- HfTi3O8 [Cmmm], neutral Ti vacancy (site 2 of 2), 24-atom cell: PBE (remark: doubtful: the moment doesn't fit the electron count, so bands are partly filled on this k-mesh) total spin moment per cell 3.673 Bohr magnetons, highest spin magnetic moment among all atomic sites 0.244 Bohr magnetons
- lithium aluminum disulfide [No. 156], (11-20)-oriented surface, 7.5 Å film: PBEsol valence band maximum below the vacuum level 6.18 eV
- Na3Ta2NbO9 [P-3m1]: PBE (remark: doubtful: the cell and its end members may not have kept one structure) NaTaO3–NaNbO3 mixing energy (Pm-3m endmembers as reference) 0.326 meV per atom
- HfTaSe3Te [No. 6], yttrium-for-hafnium substitution (YHf) (next to 6 Se), 25% Y: r²SCAN+D3(BJ) cell parameter a 6.460 angstrom, b-axis length 3.695 angstrom, lattice parameter c 12.68 angstrom, doped-site bond distance d_avg, averaged over the 6 nearest neighbours 2.772 angstrom, change in average atomic volume 2.420 %
- Ba2TiNbO6 [No. 65], nitrogen-for-oxygen substitution (NO) (next to 2 Ti), 1 in 18: PBEsol DOS near E_F (about ±0.4 eV) 0.181 states/eV per atom
- Li2PdIn [F-43m], neutral Li vacancy (next to 4 In and 4 Li), 32-atom cell: PBE average outward displacement of the defect's nearest neighbors -0.137 angstrom, largest displacement of a host atom 0.156 angstrom
- NbW2MoS8 [No. 25], neutral sulfur on the tungsten site (SW) (site 1 of 2), 24-atom cell: r²SCAN+D3(BJ) DOS near E_F (about ±0.4 eV) 0.147 states/eV per atom
- indium [No. 229], (111)-oriented surface, 7.7 Å film: r2SCAN electron work function 3.96 eV; vs experimental value: In (I4/mmm): work function 4.2 eV (clean surface in vacuum)
- MgZnO2 [R-3m], (10-10) surface, 4.3 Å film: PBE+D3(BJ) electron affinity 2.74 eV
- GaAlNP [P3m1], (11-20) surface, 8.7 Å film: r²SCAN+D3(BJ) valence band maximum below the vacuum level 5.19 eV
- lead diiodide [No. 136]: PBEsol enthalpy of formation -0.78 eV atom⁻¹; vs experimental value: PbI2 (P-3m1): formation enthalpy -175.48 kJ/mol (298 K)
- MoAlB MAB phase, (001)-oriented surface, 6.2 Å film: LDA electron work function 4.66 eV
- AlBNSb [No. 156]: r2SCAN average volume per atom 14.5 A^3/atom
- SnZnSeTe [No. 160], (11-20)-oriented surface, 4.1 Å film: PBEsol valence band maximum below the vacuum level 5.02 eV
- MnPtSb [No. 216], (110)-oriented surface, 8.8 Å film: r2SCAN (remark: doubtful: it includes the strain energy of another functional's geometry) E_surf 1.12 J m⁻²
- niobium diphosphide [No. 12], (100)-oriented surface, 15.4 Å film: LDA (remark: doubtful: it includes the strain energy of another functional's geometry) E_surf 2.50 J m⁻²
- HfSSe [No. 156], 2D sheet, 2 layers: HSE06@PBE (remark: doubtful: the k-mesh, or the interpolation on it, may be too coarse) valence band maximum below the vacuum level 6.14 eV
- ordered Sn0.5Ge0.5S0.5Se0.5 [No. 160], neutral sulfur-site vacancy (VS), 28-atom cell, from the pure elements: WC (remark: doubtful: it includes the strain energy of another functional's geometry) defect formation enthalpy ΔH_f 2.19 eV
- ordered Hf1.5Zr1.5N2O3 [No. 8], neutral zirconium-site vacancy (VZr) (site 3 of 3), 32-atom cell: HSE06 calculated width of the largest electronic gap close to E_F 1.668 eV, calculated E_LUMO − E_HOMO 1.142 eV, total spin moment per cell 4 Bohr magnetons, highest spin magnetic moment among all atomic sites 1.163 Bohr magnetons
- CuAl4 [I4/mmm]: PBE (remark: doubtful) DOS near E_F (about ±0.4 eV) 0.324 states/eV per atom
- ordered Ga0.5Al1.5NP [No. 6], antimony-for-phosphorus substitution (SbP) (next to 2 Al and 2 Ga), 1 in 8: PBE+D3 calculated width of the largest electronic gap close to E_F 0.222 eV, calculated E_LUMO − E_HOMO 0.222 eV
- zincblende zinc(II) selenide: PBE+D3(BJ) average volume per atom 22.6 A^3/atom; vs experimental value: volume 22.55 Å³/atom (diffraction)
- TaNbCN [Imm2], (100) surface, 7.5 Å film: PBE E_surf 2.70 J m⁻²
- CsRbSnF6 [No. 156], (11-20)-oriented surface, 9.3 Å film: revPBE (remark: doubtful: it includes the strain energy of another functional's geometry) E_surf 0.35 J m⁻²